Crystal, Space group, experimental value, Functional, Polycrystalline longitudinal sound velocity [km/s], S-wave velocity of the polycrystalline material [km/s], θD^el [K]
Y3Ru2Au, P4/mmm, -, GGA-PBEsol, 4.291, 2.160, 265.5
cubic Nb₆MoSn, "Pm3̄, #200", -, HSE, 5.783, 2.982, 380.2
orthorhombic NbTiMo₄, "Cmm2, #35", -, GGA-PBEsol, 6.094, 3.037, 405.4
MgGa2TeSe3, P1, -, r²SCAN, 3.679, 2.073, 227.9
cubic VMnFeSn, "F4̄3m, #216", -, HISS, 6.986, 4.118, 582.8
cubic W₂ZnSe₄, "Fd3̄m, #227", -, HSE, 3.954, 1.707, 208.7
orthorhombic GaAlBAs₃, "C222₁, #20", -, GGA-PBEsol, 5.801, 3.417, 421.0
cubic ZnLaYAl, "F4̄3m, #216", -, MACE-MPA-0 (machine-learned potential), 4.206, 2.391, 269.8
monoclinic CdMgZnTe₃, "Cc, #9", -, GGA-PBEsol, 3.503, 1.745, 184.2
cubic Co₃Rh, "Pm3̄m, #221", -, PET-OMat-S (machine-learned potential), 4.897, 2.974, 428.9
triclinic Mg₂Zn₃CdSe₆, "P1, #1", -, r²SCAN, 4.300, 2.157, 246.7
cubic Nb₃Co, "Pm3̄n, #223", -, r²SCAN, 6.087, 3.203, 421.9
tetragonal FePd₂Cu, "P4/mmm, #123", -, optPBE-vdW, 4.742, 2.314, 321.4
cubic KSrMg₄, "F4̄3m, #216", -, PET-OMAD-S (machine-learned potential), 4.575, 2.768, 288.4
cubic MgHfIrZn, "F4̄3m, #216", -, PET-OMAD-S (machine-learned potential), 4.126, 1.978, 261.5
cubic Ba₂ZrPdO₆, "Fm3̄m, #225", -, PET-OMAD-S (machine-learned potential), 6.346, 3.614, 502.2
Au3TaTe4, P-43m, -, PET-OMAD-S (machine-learned potential), 2.228, 1.265, 133.9
cubic RhPdZnGa, "F4̄3m, #216", -, MACE-MPA-0 (machine-learned potential), 4.616, 2.027, 281.5
orthorhombic Y₂ZrIn₂, "Immm, #71", -, GGA-PBEsol, 4.272, 2.331, 260.4
monoclinic AlGa₃PAsSb₂, "Pm, #6", -, SevenNet-0 (machine-learned potential), 4.026, 2.026, 228.9
monoclinic Y₄VP₂Se, "P2/m, #10", -, GGA-PBEsol, 4.997, 2.685, 313.4
orthorhombic Sr₂Lu₂AgAuS₆, "Amm2, #38", -, GGA-PBEsol, 3.765, 1.915, 230.0
hexagonal ZrNiSn, "P6₃mc, #186", "ZrNiSn (F-43m): Debye temperature = 398 K (from elastic constants, speeds of sound)", GGA-PBEsol, 5.220, 2.963, 374.4
orthorhombic TaNbNi, "Cmmm, #65", -, GGA-PBEsol, 4.963, 2.377, 321.9